First-principles data

- 4H hexagonal Ag: SCC-DFTB (tight binding) cell volume per atom 19 Å³/atom [experiment: volume 18.04 Å³/atom (diffraction)]
- ZrB12 in Fm-3m: r2SCAN-L cell volume per atom 8 Å³/atom [experiment: volume 7.82 Å³/atom (293 K, diffraction)]
- diamond-cubic Ge: r2SCAN cell volume per atom 23 Å³/atom [experiment: volume 22.63 Å³/atom (diffraction)]
- InGeTe3 in P-31m, +1% biaxial strain in the (0001) plane: r2SCAN+rVV10 cell volume per atom 32 Å³/atom
- monoclinic Zr₂CoNiSi₂ in C2/m: HSE06 cell volume per atom 15 Å³/atom
- C4H4N2O3 in P-1, at 1.5 GPa: CHGNet 0.3.0+D3(BJ) (machine-learned potential) cell volume per atom 8 Å³/atom [experiment: C4H4N2O3 (P-1) at ambient pressure: volume 9.08 Å³/atom (150 K, diffraction)]
- MnCr2GeS6 in R3, R3 order with 75% unlike pairs: PET-OMat-S (machine-learned potential) cell volume per atom 18 Å³/atom
- rhombohedral CaCrCl₆ in R-3: PBEsol cell volume per atom 23 Å³/atom
- InGa2AlSb4 in Ama2: SevenNet-l3i5+D3(BJ) (machine-learned potential) cell volume per atom 30 Å³/atom
- tetragonal RhSn₂ in I4/mcm, -1% biaxial strain in the (001) plane: r2SCAN cell volume per atom 20 Å³/atom [experiment: unstrained RhSn2 (I4/mcm): volume 19.37 Å³/atom (diffraction)]
- orthorhombic AlVO₄ in Cmcm: HSE06 cell volume per atom 11 Å³/atom
- TiPdGe in P-62m: SevenNet-l3i5 (machine-learned potential) cell volume per atom 16 Å³/atom [experiment: volume 15.52 Å³/atom (293 K, diffraction)]
- monoclinic C₂₆H₂₈N₄O₂ in P2₁/c: r2SCAN+D3(BJ) cell volume per atom 9 Å³/atom [experiment: volume 9.32 Å³/atom (243 K, diffraction)]
- tetragonal Cs₂TaCl₄I₂ in I4/mmm: HSE06 cell volume per atom 37 Å³/atom
- hexagonal Hf₃Co₂Li₃ in P-62m: MS-B86bl cell volume per atom 17 Å³/atom
- Ba4Zr3TiO12 in P4/mmm, at 6 GPa: r2SCAN cell volume per atom 14 Å³/atom
- monoclinic C₆H₈As₂ in P2₁/c, at 8 GPa: rVV10 cell volume per atom 8 Å³/atom
- tetragonal Rh₈Fe in I4/mmm: SevenNet-l3i5 (machine-learned potential) cell volume per atom 14 Å³/atom
- orthorhombic Y₂Sn₃ in Cmcm: PET-OMat-S (machine-learned potential) cell volume per atom 29 Å³/atom
- monoclinic GeFBr in C2/m: LDA cell volume per atom 21 Å³/atom
- Nb3Cr in C2/m: r2SCAN-L cell volume per atom 16 Å³/atom
- tetragonal ZnPb₄S₃Se₂ in I4/mmm: HSE06 cell volume per atom 27 Å³/atom
- Bi3SbSeTe5 in R3m, at 0.5 GPa: rev-vdW-DF2 cell volume per atom 33 Å³/atom
- Sb8Se9 in R-3m: r2SCAN+D3(BJ) cell volume per atom 28 Å³/atom